Computed values

In<sub>5</sub>AlP<sub>4</sub>Sb<sub>2</sub> [Cm, #8]
functional: DFT-r2SCAN
cell volume per atom: 27.8 A^3/atom

ScInO3 [P2/m]
functional: DFT-HSE06
cell volume per atom: 20.0 A^3/atom

CuAsSe [Pbcn, #60]
functional: DFT-r2SCAN
cell volume per atom: 21.4 A^3/atom
measured: volume 21.29 Å³/atom (diffraction)

N<sub>2</sub>O [Pnma, #62], 8 GPa
functional: r2SCAN+D3(BJ)
cell volume per atom: 10.7 A^3/atom